crystal, symmetry, system, functional, remark, result, expt.
CrOCl, "Pmmn, #59", -, PBE+D3, -, unit-cell edge length a 3.162 angstrom; unit cell dimension b 3.864 angstrom; lattice parameter c 7.787 angstrom, a = 3.179 Å (on the paper's own axes)
monazite CePO4, -, -, PBE, -, stiffness matrix element C33 145 GPa; stiffness matrix element C44 45.8 GPa; stiffness matrix element C66 42.7 GPa, -
3R-LaCuO2, -, -, B3LYP, without LO-TO splitting, top zone-centre optical mode 628 cm-1, "highest zone-centre phonon 652 cm⁻¹ (3-layer polytype, powder, Raman)"
antifluorite Mg2Pb, -, -, BEEF-vdW, -, bulk modulus B_0 32 GPa, bulk modulus 38.6 GPa (Voigt average from measured stiffnesses)
half-Heusler TiPtSn, -, -, revPBE+D3, -, unit-cell edge length a 6.132 angstrom, a = 6.16 Å (diffraction)
BeTe, "F-43m, #216", at the r2SCAN geometry, QSGW, -, calculated bandgap 3.6 eV, band gap 2.8 eV
CsDyZnTe3, "Cmcm, #63", -, r2SCAN, -, mean atomic volume 37 Å³/atom, "volume 35.46 Å³/atom (153 K, diffraction)"
Al, "Fm-3m, #225", -, r2SCAN0, -, stiffness matrix element C33 162 GPa; stiffness matrix element C44 45.5 GPa; stiffness matrix element C66 45.5 GPa, C44 28 GPa (fcc)
titanite-type CaSi2O5, C2/c, -, "HSEsol, Reuss's bound, as under hydrostatic pressure", -, bulk modulus B_0 179 GPa, "bulk modulus 178.2 GPa (single crystal, single-crystal X-ray diffraction to 5.9 GPa)"
cubic Cs2AgSbCl6, -, -, r2SCANh, -, calculated bandgap 2.2 eV, -
Rb5Li6B11O22, "C2, #5", -, PBEsol, -, mean atomic volume 12 Å³/atom, "volume 12.34 Å³/atom (153 K, diffraction)"
Cs2W3O9(TeO3), "P63, #173", -, PBE, -, static ε_r 23, -
cubic Tl2O3, -, -, LDA, -, mean atomic volume 14 Å³/atom, volume 14.61 Å³/atom (diffraction)
Rb2ZrF6, "P-3m1, #164", -, revPBE+D3, -, unit-cell edge length a 6.271 angstrom; lattice parameter c 4.936 angstrom, "a = 6.16, c = 4.82 Å (diffraction)"
fcc Ir, -, -, LAK, -, unit-cell edge length a 3.875 angstrom, a = 3.84 Å
YNiGe3, "Cmmm, #65", -, LAK, -, unit-cell edge length a 4.134 angstrom; unit cell dimension b 21.754 angstrom; lattice parameter c 4.140 angstrom, "a = 4.054, b = 21.52, c = 4.062 Å (orthorhombic SmNiGe3-type, 300 K, Cmmm setting, powder x-ray diffraction with Si reference, on the paper's own axes)"
C14 TaMn2, -, -, RPBE, -, formation enthalpy -0.2 eV atom⁻¹, "formation enthalpy -43.51 kJ/mol, or -0.1503 eV/atom (C14 Laves, MgZn2-type, high-temperature direct synthesis calorimetry)"
ZnSeO3, "Pbca, #61", -, vdW-DF-cx, -, formation enthalpy -1.1 eV atom⁻¹, "ZnSeO3 (β): formation enthalpy -652.7 kJ/mol (single crystal, 298.15 K, solution calorimetry)"
NaSmP2S6, P21/c, -, optB88-vdW, -, mean atomic volume 22 Å³/atom, volume 21.80 Å³/atom (diffraction)
Cd4As2Br3, "Pa-3, #205", -, PBE, -, formation enthalpy -0.5 eV atom⁻¹, -
K2CuIn3Se6, "C2/c, #15", -, PBE, -, mean atomic volume 31 Å³/atom, "volume 28.88 Å³/atom (293 K, diffraction)"
Mn5Si3-type Zr5Si3, "P63/mcm, #193", -, BEEF-vdW, -, speed of sound for longitudinal waves 6.48 km s⁻¹; transverse acoustic velocity 3.82 km s⁻¹; Θ_D 470 K, "Debye temperature 434 K (calorimetric, low-temperature specific heat)"
Gd4GaSbS9, Aea2, -, HSE06, in its own antiferromagnetic order, net magnetization 0.0 Bohr magnetons per atom, -
BaAl4Se7, "Pc, #7", -, r2SCAN, -, calculated min. direct gap 2.98 eV, -